DFT results

Q: What does HSE06 give for a freestanding sheet of MoSe2 (molybdenum diselenide) (+1.5% biaxial strain in its plane)?
A: The calculated band gap is 1.72 eV.

Q: What does GW (G₀W₀@PBE) give for LaYO3 (lanthanum yttrium oxide) (P3m1)?
A: The calculated band gap is 5.47 eV.

Task: estimate the HSE06@PBE result for SnGe2SiO8 (C2/m).
Answer: calculated band gap 4.12 eV

Q: What does PBEsol give for the tantalum titanium carbide Ta5TiC6 (C2/m) (+1.2% biaxial strain in the (001) plane)?
A: The calculated band gap is 0.00 eV.

Task: estimate the HSE06@PBE result for the lithium tantalum niobium oxide Li2TaNbO6 (R3) (at 3 GPa).
Answer: calculated band gap 5.53 eV

Task: estimate the AM05 result for the rubidium sodium bismuth fluoride Rb2NaBiF6 (P4/mmm).
Answer: calculated band gap 3.34 eV

Task: estimate the HSE06@PBE result for Ge3Si3N8 (Imm2).
Answer: calculated band gap 3.27 eV

As measured, GaP (P63mc) has a band gap of 2.19 eV (nanostructure, film, 10 K, photoluminescence excitation).
Q: What does PBE0@PBE give for wurtzite GaP (P63mc) (+1.6% biaxial strain in the (10-10) plane)?
A: The calculated band gap is 2.60 eV.

Q: What does PBE give for 2H-CuAlO2 (P63/mmc) (at 8 GPa)?
A: The calculated band gap is 2.12 eV.

Q: What does r²SCANh give for La2ScLuO6 (Pm)?
A: The calculated band gap is 4.70 eV.

Q: What does r2SCAN give for Mg3CdO4 (Pm-3m) (+2% biaxial strain in the (001) plane, other dimensions held)?
A: The calculated band gap is 1.61 eV.

Q: What does r2SCAN give for SnSi5Ge6 (P3m1)?
A: The calculated band gap is 0.00 eV.

Q: What does HSE06 give for a freestanding sheet of InS (indium monosulfide)?
A: The calculated band gap is 2.94 eV.

Task: estimate the HSE06@PBE result for Sr2PtSeO6 (I4/m).
Answer: calculated band gap 1.18 eV

Task: estimate the r²SCAN+D3(BJ) result for CdI2-type magnesium iodide (P-3m1) (+1.6% biaxial strain in the (0001) plane).
Answer: calculated band gap 4.00 eV

Q: What does HSE06@PBE give for AlBN2 (R3m) (+2% biaxial strain in the (0001) plane)?
A: The calculated band gap is 4.58 eV.